Computed values

At the HSE06 level, monoclinic Ca$_{2}$O$_{6}$TaY (No. 14) shows a theoretical minimum direct energy gap of 5.77 eV, a density ρ of 5.67 g/cm³ and a signed distance to the hull of all other phases (positive above) of 3 meV per atom.
At the r2SCAN+rVV10 level, orthorhombic Br$_{4}$Li$_{2}$Mn (No. 65) shows a maximum local magnetic moment of 4.49 μB, a μ_0M_s of 0.00 T and an energy by which FM order is favored over the best competing order of -3 meV per magnetic atom.
According to HSE06, LuSc(BO3)2 (R-3) has a theoretical band gap E$_{g}$ of 6.59 eV.
At the r²SCAN level, cubic Cl$_{4}$Na$_{3}$Tl (No. 221) shows an electronic part of the relative permittivity at the r²SCAN level of 3.11.
At the r²SCAN level, orthorhombic AuMg$_{2}$ (No. 62) shows an enthalpy of formation of -0.52 eV/atom.
According to r²SCAN, tetragonal NaPt$_{2}$Sb$_{2}$ (No. 129) has a net magnetic moment μ of 0.00 μ_B/atom.
At the r2SCAN+rVV10 level, Na2MgSe2 (P21/c) shows a cell volume per atom of 24.2 Å^3/atom.
At the r2SCAN+U level, FeFrO₆Sn₂ (P2/c) shows a theoretical minimum direct energy gap of 2.71 eV.
At the r2SCAN+rVV10 level, orthorhombic K$_{2}$Mn$_{3}$S$_{4}$ (No. 72) shows a net magnetic moment μ of 0.00 μ_B/atom.
According to r²SCAN, CuF₆KZn (F4̄3m) has a μ_0M_s of 0.00 T.
At the PBEsol+DMFT at 300 K with a fixed double counting level, Zr3Fe4Ge4 (Immm) (double counting: fixed, kelvin: 300) shows a share of the density of states projected onto magnetic ions at the poorer gap edge in dynamical mean-field theory (0 if there is no gap or a wide band sets it) of 0.0 %.
At the r2SCAN+rVV10 level, triclinic Eu$_{2}$NO$_{3}$P (No. 2) shows a density ρ of 6.85 g/cm³, a signed distance to the hull of all other phases (positive above) of 73 meV per atom and an atomisation energy per atom of 5.68 eV/atom.
At the r²SCAN level, KCuFeF6 (Cc) shows a current spin polarization along the optimal direction of 0.0 %, a maximal altermagnetic spin-splitting energy of 0.00 eV and an average AM spin splitting of 0.000 eV.
According to r2SCAN+U, monoclinic Mn$_{2}$O$_{5}$S (No. 12) has a maximum local magnetic moment of 4.07 μB, a μ_0M_s of 0.00 T and an energy by which FM order is favored over the best competing order of -45 meV per magnetic atom.
According to PBE0, MgThF6 (Fm-3m) has a density ρ of 4.09 g/cm³.
According to r2SCAN+rVV10, monoclinic GeNa$_{2}$Se$_{4}$Zr (No. 10) has a cell volume per atom of 23.2 Å^3/atom.
At the G0W0 from r2SCAN (with r2SCAN's spin-orbit coupling added) level, monoclinic CsO$_{2}$Sb (No. 15) shows a theoretical E$_{g}$^dir (G0W0+SOC) of 4.36 eV and a theoretical E$_{g}$,dir − E$_{g}$ (G0W0+SOC) of 0.02 eV.
At the r²SCAN level, orthorhombic BLiO$_{2}$ (No. 36) shows a cell volume per atom of 6.9 Å^3/atom. Measurements on BLiO2 (P21/c) find a volume of 9.26 Å³/atom (diffraction).
At the HSE06 level, monoclinic Br$_{2}$S (No. 4) shows a theoretical band gap E$_{g}$ of 2.13 eV.
At the r2SCAN+U level, CrNb2O6 (P42/mnm) shows a theoretical minimum direct energy gap of 0.25 eV.
At the r2SCAN+U level, tetragonal CoMnO$_{6}$Te (No. 102) shows a maximum local magnetic moment of 2.81 μB, a μ_0M_s of 0.75 T and an energy by which FM order is favored over the best competing order of 16 meV per magnetic atom.
At the r2SCAN+rVV10 level, orthorhombic BrNiS (No. 59) shows a cell volume per atom of 19.9 Å^3/atom.
At the r²SCAN level, orthorhombic As$_{4}$GaK$_{2}$Zn$_{3}$ (No. 21) shows a density ρ of 4.54 g/cm³, a signed distance to the hull of all other phases (positive above) of 32 meV per atom, an atomisation energy per atom of 2.51 eV/atom and a DOS(E$_{F}$) of 0.24 per eV per atom.
At the r2SCAN+rVV10 level, rhombohedral Ba$_{3}$Bi$_{2}$S$_{4}$Te$_{2}$ (No. 166) shows a net magnetic moment μ of 0.00 μ_B/atom.
At the r²SCAN level, antifluorite Na2Se (Fm-3m) (no spin) shows a density ρ of 2.66 g/cm³ and an atomisation energy per atom of 2.83 eV/atom. Experimentally, Na2Se (Fm-3m) has a density of 2.62 g/cm³ (298 K) and a cohesive energy of 2.72 eV per atom (heats of formation).
At the r²SCAN level, rhombohedral K$_{4}$O$_{8}$Ti$_{3}$ (No. 166) shows a net magnetic moment μ of 0.00 μ_B/atom.
According to PBE, orthorhombic C$_{2}$MnO$_{5}$ (No. 43) has a net magnetic moment μ of 0.00 μ_B/atom.
At the r²SCAN level, TmPt3 (Pm-3m) (element: H) shows an average binding energy of inserted H of -0.07 eV.
At the r²SCAN level, rhombohedral AgF$_{3}$Mg (No. 148) shows a net magnetic moment μ of 0.00 μ_B/atom.
At the r²SCAN level, orthorhombic CoCuO$_{4}$Sr$_{2}$ (No. 47) shows a maximum local magnetic moment of 2.26 μB and a μ_0M_s of 0.00 T.
According to r²SCAN, triclinic Ag$_{2}$Cu$_{2}$K$_{3}$O$_{8}$ (No. 2) has a density ρ of 4.12 g/cm³, a signed distance to the hull of all other phases (positive above) of 60 meV per atom, an atomisation energy per atom of 3.38 eV/atom and a DOS(E$_{F}$) of 0.40 per eV per atom.
According to r2SCAN+rVV10, hexagonal KNa$_{2}$P (No. 194) has a net magnetic moment μ of 0.00 μ_B/atom.